Benchmark for Cs4Au7Sn2 (R-3m)

Volume: calculated: r2SCAN 31.57 Å³/atom; PET-OMat-S (machine-learned potential) 33.06 Å³/atom; PBEsol 30.59 Å³/atom; PBE 32.91 Å³/atom | measured: 30.41 Å³/atom (diffraction)
Lattice constant a: calculated: r2SCAN 6.931 Å; PBEsol 6.852 Å | measured: 6.844 Å (structure determination)
Lattice constant c: calculated: PBEsol 29.29 Å; r2SCAN 29.68 Å | measured: 29.233 Å (diffraction)